How well do first-principles methods describe K2FeF5 (C2/m)?

Volume: calculated: r²SCAN 14.83 Å³/atom; GGA-PBE 15.95 Å³/atom; PBE+U 15.89 Å³/atom; r2SCAN+U 14.89 Å³/atom | expt.: 15.10 Å³/atom (296 K, diffraction)